DFT results

Crystal, Space group, observed, Theory, Remark, Result
Co2Ni9Pt, "P-3m1, trigonal", -, EAM (force field), -, "polycrystalline shear modulus in the Voigt-Reuss-Hill approximation 77.46 GPa; E_VRH 204.8 GPa; maximum zone-centre phonon frequency ω_max of the modelled cell 314.2 cm-1; ΔE_mix vs. Pm-3m PtNi3 and Pm-3m CoNi3 -3.346 meV/atom; Voigt-Reuss-Hill Poisson ratio ν_VRH 0.322; speed of sound (longitudinal, polycrystalline) 5.294 km/s"
InNi2Y, "R-3m, rhombohedral", -, MACE-MPA-0 (machine-learned potential), -, polycrystalline shear modulus in the Voigt-Reuss-Hill approximation 31.21 GPa; E_VRH 80.29 GPa; single-crystal elastic constant C11 153.6 GPa; single-crystal elastic constant C12 74.53 GPa; single-crystal elastic constant C13 46.83 GPa; single-crystal elastic constant C33 48.25 GPa
ordered Mg0.25Hg0.75S0.25Te0.75, "Amm2, orthorhombic", -, PBEsol, -, "polycrystalline shear modulus in the Voigt-Reuss-Hill approximation 12.84 GPa; E_VRH 35.03 GPa; maximum zone-centre phonon frequency ω_max of the modelled cell 269.8 cm-1; Voigt-Reuss-Hill Poisson ratio ν_VRH 0.364; speed of sound (longitudinal, polycrystalline) 2.978 km/s; speed of sound (shear waves, polycrystal) 1.376 km/s"
In3Ga2P4Sb, R3m, -, PBEsol, -, polycrystalline shear modulus in the Voigt-Reuss-Hill approximation 31.85 GPa; E_VRH 81.90 GPa; single-crystal elastic constant C11 110.8 GPa; single-crystal elastic constant C12 39.69 GPa; single-crystal elastic constant C13 35.38 GPa; single-crystal elastic constant C33 131.3 GPa
Ir2BiAsS2, P21, -, PET-OMAD-S (machine-learned potential), -, "polycrystalline shear modulus in the Voigt-Reuss-Hill approximation 86.02 GPa; E_VRH 217.6 GPa; maximum zone-centre phonon frequency ω_max of the modelled cell 379.3 cm-1; ΔE_mix vs. P213 IrBiS and P213 IrAsS 53.59 meV/atom; Voigt-Reuss-Hill Poisson ratio ν_VRH 0.265; speed of sound (longitudinal, polycrystalline) 4.852 km/s"
BeZn2Te2Se, Cm, -, HSE06, -, "polycrystalline shear modulus in the Voigt-Reuss-Hill approximation 29.37 GPa; E_VRH 74.86 GPa; ΔE_mix vs. P3m1 BeZn2Te3 and P3m1 BeZn2Se3 34.70 meV/atom; Voigt-Reuss-Hill Poisson ratio ν_VRH 0.274; speed of sound (longitudinal, polycrystalline) 4.229 km/s; speed of sound (shear waves, polycrystal) 2.358 km/s"
Sc4TiIn5, P4/mmm, -, PET-OMat-S (machine-learned potential), -, polycrystalline shear modulus in the Voigt-Reuss-Hill approximation 35.82 GPa; E_VRH 91.47 GPa; single-crystal elastic constant C11 102.8 GPa; single-crystal elastic constant C12 36.95 GPa; single-crystal elastic constant C13 59.55 GPa; single-crystal elastic constant C33 100.8 GPa
NU, "Fm-3m, cubic", "shear modulus = 101 GPa (NaCl type), Young's modulus = 261.84 GPa (293 K), Poisson's ratio = 0.26", r2SCAN, doubtful, polycrystalline shear modulus in the Voigt-Reuss-Hill approximation 66.47 GPa; E_VRH 179.3 GPa; single-crystal elastic constant C11 360.3 GPa; single-crystal elastic constant C12 116.7 GPa; single-crystal elastic constant C44 43.25 GPa; Voigt-Reuss-Hill Poisson ratio ν_VRH 0.349
AlAuS2, "C2/m, monoclinic", -, SG4, -, "polycrystalline shear modulus in the Voigt-Reuss-Hill approximation 29.54 GPa; E_VRH 79.64 GPa; Voigt-Reuss-Hill Poisson ratio ν_VRH 0.348; speed of sound (longitudinal, polycrystalline) 4.471 km/s; speed of sound (shear waves, polycrystal) 2.159 km/s; elastic-constant Debye temperature TD 271.4 K"
Mg3Sn3TaZn3Zr2, "P-1, triclinic", -, PET-MAD-S 1.6 (machine-learned potential), -, "polycrystalline shear modulus in the Voigt-Reuss-Hill approximation 44.35 GPa; E_VRH 113.0 GPa; maximum zone-centre phonon frequency ω_max of the modelled cell 302.8 cm-1; ΔE_mix vs. Pmmm MgZrZnSn and Pmmm MgTaZnSn -1.318 meV/atom; Voigt-Reuss-Hill Poisson ratio ν_VRH 0.274; speed of sound (longitudinal, polycrystalline) 4.472 km/s"
Bi3PS3, "P21/m, monoclinic", -, PET-OMat-S (machine-learned potential), -, "polycrystalline shear modulus in the Voigt-Reuss-Hill approximation 14.46 GPa; E_VRH 36.18 GPa; Voigt-Reuss-Hill Poisson ratio ν_VRH 0.251; speed of sound (longitudinal, polycrystalline) 2.599 km/s; speed of sound (shear waves, polycrystal) 1.499 km/s; elastic-constant Debye temperature TD 163.6 K"
As3In7P4, "Cm, monoclinic", -, GFN1-xTB (tight binding), -, polycrystalline shear modulus in the Voigt-Reuss-Hill approximation 19.17 GPa; E_VRH 52.06 GPa; Voigt-Reuss-Hill Poisson ratio ν_VRH 0.358; empirically estimated Vickers hardness 2.895 GPa
As8Pd3Rh, "R-3, rhombohedral", -, SevenNet-0 (machine-learned potential), -, polycrystalline shear modulus in the Voigt-Reuss-Hill approximation 18.21 GPa; E_VRH 52.03 GPa; single-crystal elastic constant C11 143.7 GPa; single-crystal elastic constant C12 110.5 GPa; single-crystal elastic constant C13 108.5 GPa; single-crystal elastic constant C33 150.4 GPa
AsCdCs, "P4/nmm, tetragonal", -, PBEsol, -, polycrystalline shear modulus in the Voigt-Reuss-Hill approximation 14.16 GPa; E_VRH 34.83 GPa; single-crystal elastic constant C11 56.25 GPa; single-crystal elastic constant C12 9.66 GPa; single-crystal elastic constant C13 11.95 GPa; single-crystal elastic constant C33 25.53 GPa
Li2HfZr3N6, Cm, -, PET-OMat-S (machine-learned potential), -, "polycrystalline shear modulus in the Voigt-Reuss-Hill approximation 68.55 GPa; E_VRH 174.6 GPa; maximum zone-centre phonon frequency ω_max of the modelled cell 664.8 cm-1; ΔE_mix vs. P-3m1 LiHf2N3 and P-3m1 LiZr2N3 0.959 meV/atom; Voigt-Reuss-Hill Poisson ratio ν_VRH 0.274; speed of sound (longitudinal, polycrystalline) 5.857 km/s"
Ge3PbSi2, "C2221, orthorhombic", -, r2SCAN, -, "polycrystalline shear modulus in the Voigt-Reuss-Hill approximation 47.70 GPa; E_VRH 115.8 GPa; Voigt-Reuss-Hill Poisson ratio ν_VRH 0.213; speed of sound (longitudinal, polycrystalline) 4.871 km/s; speed of sound (shear waves, polycrystal) 2.940 km/s; elastic-constant Debye temperature TD 334.9 K"
ordered Ta7Si0.5Ge0.5, "Cmmm, orthorhombic", -, PET-OMat-S (machine-learned potential), -, "polycrystalline shear modulus in the Voigt-Reuss-Hill approximation 46.63 GPa; E_VRH 128.7 GPa; maximum zone-centre phonon frequency ω_max of the modelled cell 227.5 cm-1; ΔE_mix vs. I4/mmm Ta7Ge and I4/mmm Ta7Si 0.268 meV/atom; Voigt-Reuss-Hill Poisson ratio ν_VRH 0.380; speed of sound (longitudinal, polycrystalline) 3.966 km/s"
Ni2BiSbP2, P21, -, PET-OMat-S (machine-learned potential), -, "polycrystalline shear modulus in the Voigt-Reuss-Hill approximation 41.87 GPa; E_VRH 110.7 GPa; maximum zone-centre phonon frequency ω_max of the modelled cell 305.0 cm-1; Voigt-Reuss-Hill Poisson ratio ν_VRH 0.323; speed of sound (longitudinal, polycrystalline) 4.455 km/s; speed of sound (shear waves, polycrystal) 2.280 km/s"
Cd6Zn6S9Te2Se, P31m, -, MACE-MPA-0 (machine-learned potential), -, "polycrystalline shear modulus in the Voigt-Reuss-Hill approximation 19.18 GPa; E_VRH 51.17 GPa; maximum zone-centre phonon frequency ω_max of the modelled cell 297.1 cm-1; ΔE_mix vs. P3m1 Cd2Zn2S3Se and P3m1 Cd2Zn2S3Te 0.859 meV/atom; Voigt-Reuss-Hill Poisson ratio ν_VRH 0.334; speed of sound (longitudinal, polycrystalline) 4.060 km/s"
Sc5Co2, C2/c, -, PET-OMat-S (machine-learned potential), -, "polycrystalline shear modulus in the Voigt-Reuss-Hill approximation 22.23 GPa; E_VRH 60.22 GPa; Voigt-Reuss-Hill Poisson ratio ν_VRH 0.354; speed of sound (longitudinal, polycrystalline) 4.908 km/s; speed of sound (shear waves, polycrystal) 2.331 km/s; elastic-constant Debye temperature TD 288.3 K"
As3In6P2Sb, "Pmm2, orthorhombic", -, PET-OMAD-S (machine-learned potential), -, "polycrystalline shear modulus in the Voigt-Reuss-Hill approximation 24.90 GPa; E_VRH 64.78 GPa; Voigt-Reuss-Hill Poisson ratio ν_VRH 0.301; empirically estimated Vickers hardness 3.759 GPa; speed of sound (longitudinal, polycrystalline) 4.029 km/s; speed of sound (shear waves, polycrystal) 2.150 km/s"
GdScO3, Pnma, "longitudinal speed of sound = 6.567 km/s, transverse speed of sound = 3.55 km/s (averaged as for a polycrystal, from the elastic constants)", r2SCAN, -, "polycrystalline shear modulus in the Voigt-Reuss-Hill approximation 88.54 GPa; E_VRH 227.7 GPa; maximum spin magnetic moment on a single atom 6.917 Bohr magnetons; Voigt-Reuss-Hill Poisson ratio ν_VRH 0.286; speed of sound (longitudinal, polycrystalline) 6.669 km/s; speed of sound (shear waves, polycrystal) 3.651 km/s"
Br6PbTh, "P-31c, trigonal", -, MACE-MPA-0 (machine-learned potential), -, polycrystalline shear modulus in the Voigt-Reuss-Hill approximation 7.18 GPa; E_VRH 18.17 GPa; single-crystal elastic constant C11 19.62 GPa; single-crystal elastic constant C12 6.28 GPa; single-crystal elastic constant C13 10.20 GPa; single-crystal elastic constant C33 25.78 GPa
AuSiY, "P-6m2, hexagonal", -, SevenNet-0 (machine-learned potential), -, polycrystalline shear modulus in the Voigt-Reuss-Hill approximation 21.79 GPa; E_VRH 60.87 GPa; single-crystal elastic constant C11 165.8 GPa; single-crystal elastic constant C12 122.1 GPa; single-crystal elastic constant C13 80.68 GPa; single-crystal elastic constant C33 87.17 GPa